Computed values

DFT-HSE06 gives Cd₂SeTe (space group #156) a calculated smallest direct gap of 1.056 eV, a Hill shear modulus of 15.10 GPa, a Young's modulus (Voigt–Reuss–Hill average) of 40.62 GPa, a single-crystal elastic constant C11 of 64.97 GPa, a single-crystal elastic constant C12 of 35.62 GPa and a single-crystal elastic constant C13 of 29.62 GPa.
evGW0@r2SCAN gives GeBi2Sb2Te7 (space group P-3m1) a calculated smallest direct gap of 0.703 eV.
DFT-HSE06 predicts that MgHgSeTe (space group #156) has a calculated smallest direct gap of 0.302 eV.
r2SCAN50 gives C₁₈H₁₀Cl₂O₂S₂ (space group #2) (at 3 GPa) a calculated smallest direct gap of 4.209 eV. In the lab, C18H10Cl2O2S2 (P-1) at ambient pressure shows an optical gap of 2.08 eV (295 K, optical spectroscopy).
HSE06+D3(BJ) gives C5H4N2O3S2 (space group P-1) (-1.2% biaxial strain in the (001) plane) a calculated smallest direct gap of 3.264 eV.
DFT-HSE06 predicts that In4SnTe4 (space group Pa-3) has a calculated smallest direct gap of 1.308 eV and a directionally averaged hole effective mass (harmonic mean) of 0.271 m0.
DFT-HSE06 predicts that Ba₃MgTa₂Se₉ (space group #164) has a calculated smallest direct gap of 0.838 eV and a directionally averaged hole effective mass (harmonic mean) of 0.447 m0.
DFT-PBEsol gives orthorhombic AgCNS (space group #58) a calculated smallest direct gap of 2.170 eV.
HISS gives CO₂ (space group #136) a calculated smallest direct gap of 9.753 eV.
DFT-HSE06 gives MgB₂GeO₆ (space group #148) (at 4 GPa) a calculated smallest direct gap of 7.049 eV and a median photon energy hν for optical transitions of 14.68 eV.
DSH gives SrPtF₆ (space group #225) (+4.5% biaxial strain in the (001) plane, other dimensions held) a calculated smallest direct gap of 9.267 eV.
HSE12 predicts that CsAuTeSe₂ (space group #15) has a calculated smallest direct gap of 2.467 eV.
HSE06+D3 predicts that rhombohedral Bi₂Se₃ (space group #166) (+3% uniaxial strain along [1-100]) has a calculated smallest direct gap of 0.820 eV, an energy relative to the unstrained structure of 5.647 meV per atom and a uniaxial stress σ (positive in tension) of 2.019 GPa. Experimentally, unstrained Bi2Se3 (R-3m) has a band gap of 0.29 eV.
r2SCAN+rVV10 predicts that Ga3N2As (space group R32) has a calculated smallest direct gap of 2.038 eV.
DFT (LDA) predicts that C₁₂H₁₄Cl₂N₂O₈ (space group #2) (at 4.5 GPa) has a calculated smallest direct gap of 3.174 eV.
HSE06@PBE predicts that K₃SiH₇ (space group #127) has a calculated smallest direct gap of 4.054 eV.